r²SCAN run on TaCo₄Al₃ (space group I4/mmm) finished: bulk modulus = 197 GPa
r²SCAN run on quaternary Heusler MnCoRhSn (space group F-43m) finished: volume = 14.4 Å³/atom
GGA-PBEsol run on (011̄5)-oriented Zr₂NiAl₃ surface (space group R3̄m), NM calculation finished: surface energy = 2.03 J/m2
r²SCAN run on TiPdGe (space group P-62m) finished: volume = 15.6 Å³/atom; vs experiment: volume 15.52 Å³/atom (293 K, diffraction)
HSE run on Zn₂Cr₃O₈ (space group P6₃mc) (remark: the magnetic order is undecided) finished: largest atomic moment = 1.74 μB, magnetisation = 0.52 T, lead of parallel spins over the best other order = 0.0 meV per magnetic atom
r²SCAN run on CuCdAlTe₃ (space group Cm) finished: shear modulus = 21 GPa, Young's modulus = 56 GPa
HSE run on K2HfO3 (space group P63/mcm) finished: calculated band gap = 5.77 eV
r2SCAN+U run on CaCo₂O₄ (space group I4₁/a) finished: net moment = 0.00 μB/atom
PBEsol+DMFT at 600 K with a fixed double counting, paramagnetic run on Ni₅In (space group P6/mmm) finished: paramagnet's gap by DMFT = 0.0 eV, mass enhancement by DMFT = 1.86, electronic heat capacity coefficient γ by DMFT, per formula unit = 49.5 mJ/(mol K²), largest instantaneous local moment along one axis by DMFT = 1.03 μB, paramagnet's largest lasting local moment along one axis by DMFT = 0.28 μB
r²SCAN run on AcFe₂H₆ (space group P6/mmm) finished: net moment = 0.00 μB/atom
r2SCAN+U run on LiVF₅ (space group C2/c) finished: lead of the best altermagnetic order over the best other = -1.5 meV per magnetic atom
r²SCAN run on (0 2 1)-oriented Sm₂Ir₃Ge₅ surface (space group Ibam) finished: work function = 4.19 eV
r²SCAN run on V₂Mn₃Ga (space group Cmmm) finished: energy of formation = -0.28 eV/atom
r²SCAN run on (0 2 1)-oriented FeRh₆B₃ surface (space group Cmc2₁) finished: surface energy = 2.13 J/m2
r²SCAN run on (1 1 0)-oriented RuSn surface (space group P2₁3) finished: work function = 4.78 eV
derived from the RPA on formation and cohesion (on r2SCAN's orbitals) run on NbCoAs (space group Pnma) finished: heat of formation per weight by the RPA = 0.694 kJ/g